First-principles data

Formula & Space group & Case & Functional & Remark & Result & experiment \\
\hline
tetragonal Sr$_2$CuPd$_3$P$_4$ & P$\bar{4}$m2, #115 & -3% biaxial strain in the (001) plane & vdW-DF-C09 & doubtful & electronic density of states near the Fermi level (within about 0.2 eV) 0.316 states/eV per atom & - \\
tetragonal Zr$_4$CrFe$_3$ & P4/mmm, #123 & on the lattice of Ti4CrFe3 & r²SCAN & - & electronic density of states near the Fermi level (within about 0.2 eV) 0.611 states/eV per atom & - \\
NiAs-type IrSb & - & - & PBEsol & - & electronic density of states near the Fermi level (within about 0.2 eV) 0.474 states/eV per atom; mean magnitude of the group velocity on the Fermi surface 7.489 10⁵ m/s; Voigt–Reuss–Hill shear modulus 65.59 GPa; modulus of elasticity (Hill average) 175.7 GPa; elastic stiffness constant C$_{11}$ 246.3 GPa; elastic stiffness constant C$_{12}$ 160.3 GPa & - \\
tetragonal Y$_2$BiO$_2$ & I4/mmm, #139 & at 5 GPa & PBEsol & - & electronic density of states near the Fermi level (within about 0.2 eV) 0.117 states/eV per atom & - \\
cubic Nb$_3$Au & Pm$\bar{3}$n, #223 & - & MN15-L & - & electronic density of states near the Fermi level (within about 0.2 eV) 1.372 states/eV per atom & - \\
tetragonal Hf$_2$Ir$_2$CoNiAl$_2$ & P$\bar{4}$m2, #115 & +1% uniaxial strain along [100] & PBEsol & - & electronic density of states near the Fermi level (within about 0.2 eV) 0.498 states/eV per atom; spin polarisation near the Fermi level 18.38 %; maximum local spin moment 0.996 Bohr magnetons; strain-induced change in total energy 0.958 meV/atom; uniaxial stress (+ tensile, − compressive) 1.985 GPa & - \\
tetragonal ZrTa$_2$C$_3$ & I4/mmm, #139 & +1.2% uniaxial strain along [100] & optB88-vdW & - & electronic density of states near the Fermi level (within about 0.2 eV) 0.305 states/eV per atom & - \\
rhombohedral LiGe$_2$ & R$\bar{3}$m, #166 & +1% uniaxial strain along [0001] & r²SCAN & - & electronic density of states near the Fermi level (within about 0.2 eV) 0.331 states/eV per atom; mean magnitude of the group velocity on the Fermi surface 6.996 10⁵ m/s; strain-induced change in total energy 0.226 meV/atom; uniaxial stress (+ tensile, − compressive) 0.513 GPa & - \\
tetragonal Co$_2$CuIn$_2$ & I4/mmm, #139 & +2.4% uniaxial strain along [100] & vdW-DF2 & - & electronic density of states near the Fermi level (within about 0.2 eV) 0.912 states/eV per atom; spin polarisation near the Fermi level -60.74 %; maximum local spin moment 1.381 Bohr magnetons & - \\
cubic Ca$_3$IrO$_6$ & Fm$\bar{3}$m, #225 & - & PBEsol & doubtful: two programs disagree under PBEsol & electronic density of states near the Fermi level (within about 0.2 eV) 0.564 states/eV per atom & - \\
full-Heusler MnCo$_2$Al & - & -0.8% biaxial strain in the (110) plane & v2-sregTM & - & electronic density of states near the Fermi level (within about 0.2 eV) 0.476 states/eV per atom; mean magnitude of the group velocity on the Fermi surface 1.703 10⁵ m/s; spin polarisation near the Fermi level 89.01 %; maximum local spin moment 2.577 Bohr magnetons & - \\
Mg2Co2Ga & Immm & on the lattice of Mg2Pd2Ga & r²SCAN & - & electronic density of states near the Fermi level (within about 0.2 eV) 0.676 states/eV per atom; spin polarisation near the Fermi level -40.28 %; maximum local spin moment 1.643 Bohr magnetons & - \\
orthorhombic TiPtGe$_2$ & Pmc2$_1$, #26 & +1.5% uniaxial strain along [010] & PBEsol & - & electronic density of states near the Fermi level (within about 0.2 eV) 0.604 states/eV per atom; strain-induced change in total energy 1.369 meV/atom; uniaxial stress (+ tensile, − compressive) 1.601 GPa & - \\
NbV5 & Cmmm & -1.5% biaxial strain in the (001) plane, other dimensions held & HSE06 & - & electronic density of states near the Fermi level (within about 0.2 eV) 1.166 states/eV per atom; strain-induced change in total energy 8.244 meV/atom; mean in-plane stress (negative in compression) -6.683 GPa & - \\
tetragonal ordered NiGe$_{0.5}$Si$_{0.5}$ & P4/nmm, #129 & - & r²SCAN & doubtful & electronic density of states near the Fermi level (within about 0.2 eV) 0.285 states/eV per atom & - \\
tetragonal ScTa$_2$Al$_4$ & I4/mmm, #139 & - & MS-PBEl & - & electronic density of states near the Fermi level (within about 0.2 eV) 0.388 states/eV per atom & - \\
Tl2BaPtO4 & I-4m2 & on the lattice of K2BaPtO4 & r2SCAN+rVV10 & doubtful: a missing or small moment may come from starting with too little spin, or none & electronic density of states near the Fermi level (within about 0.2 eV) 1.167 states/eV per atom & - \\
orthorhombic SrCaAsN & Cmcm, #63 & on the lattice of SrCaAuN & r²SCAN & - & electronic density of states near the Fermi level (within about 0.2 eV) 0.417 states/eV per atom & - \\
cubic Mn$_3$Pt & Pm$\bar{3}$m, #221 & - & LDA & not the ground state & electronic density of states near the Fermi level (within about 0.2 eV) 1.495 states/eV per atom; mean magnitude of the group velocity on the Fermi surface 3.061 10⁵ m/s; spin polarisation near the Fermi level 8.29 %; maximum local spin moment 0.273 Bohr magnetons & ordered moment 3 μB (for Mn, give or take 0.3, at 77 K, by neutron diffraction, on a powder) \\
monoclinic Sr$_2$RuCuZn$_6$ & C2/m, #12 & +3% biaxial strain in the (001) plane, other dimensions held & WC & - & electronic density of states near the Fermi level (within about 0.2 eV) 0.427 states/eV per atom & - \\
PtCo3Ge2 & P-6m2 & - & N12 & - & electronic density of states near the Fermi level (within about 0.2 eV) 0.845 states/eV per atom; spin polarisation near the Fermi level -19.12 %; maximum local spin moment 0.536 Bohr magnetons & - \\
tetragonal LaRuCoSi$_2$ & I$\bar{4}$m2, #119 & - & r²SCAN & - & electronic density of states near the Fermi level (within about 0.2 eV) 0.506 states/eV per atom & - \\
cubic Mg$_2$Pd$_6$B & Fm$\bar{3}$m, #225 & - & MS-PBEl & - & electronic density of states near the Fermi level (within about 0.2 eV) 0.425 states/eV per atom & - \\
orthorhombic BaEuAg$_2$Cu$_2$Ge$_4$ & C222, #21 & - & PBEsol & - & electronic density of states near the Fermi level (within about 0.2 eV) 0.736 states/eV per atom; spin polarisation near the Fermi level 54.46 %; maximum local spin moment 6.743 Bohr magnetons & - \\
tetragonal CoIrAl$_2$ & I4/mmm, #139 & on the lattice of CoNiAl2 & r²SCAN & - & electronic density of states near the Fermi level (within about 0.2 eV) 0.342 states/eV per atom & - \\
tetragonal Ir$_5$CuAl$_4$ & P4/mmm, #123 & -0.5% biaxial strain in the (001) plane & PBEsol & - & electronic density of states near the Fermi level (within about 0.2 eV) 0.289 states/eV per atom; strain-induced change in total energy 0.914 meV/atom; mean in-plane stress (negative in compression) -2.040 GPa & - \\
monoclinic NbMo$_4$PtAl$_2$ & Pm, #6 & - & r²SCAN & - & electronic density of states near the Fermi level (within about 0.2 eV) 0.594 states/eV per atom & - \\
cubic ZrAgZn$_2$ & Fm$\bar{3}$m, #225 & - & WC & - & electronic density of states near the Fermi level (within about 0.2 eV) 0.457 states/eV per atom; mean magnitude of the group velocity on the Fermi surface 5.017 10⁵ m/s & - \\
tetragonal NbCo$_2$Al$_3$ & P4/mmm, #123 & - & r²SCAN & - & electronic density of states near the Fermi level (within about 0.2 eV) 0.509 states/eV per atom; Voigt–Reuss–Hill shear modulus 110.8 GPa; modulus of elasticity (Hill average) 275.6 GPa; elastic stiffness constant C$_{11}$ 318.4 GPa; elastic stiffness constant C$_{12}$ 105.2 GPa; elastic stiffness constant C$_{13}$ 125.2 GPa & - \\
rhombohedral CuAuSn$_6$ & R$\bar{3}$, #148 & - & r2SCAN-L & - & electronic density of states near the Fermi level (within about 0.2 eV) 0.458 states/eV per atom & - \\
tetragonal Ta$_3$Mo$_4$ & I4/mmm, #139 & - & PBEsol & - & electronic density of states near the Fermi level (within about 0.2 eV) 0.539 states/eV per atom; Voigt–Reuss–Hill shear modulus 103.0 GPa; modulus of elasticity (Hill average) 272.1 GPa; elastic stiffness constant C$_{11}$ 441.4 GPa; elastic stiffness constant C$_{12}$ 155.1 GPa; elastic stiffness constant C$_{13}$ 162.4 GPa & - \\
Cd2Zn3S3Se2 & R-3m & - & vdW-DF & - & electronic density of states near the Fermi level (within about 0.2 eV) 0.170 states/eV per atom & - \\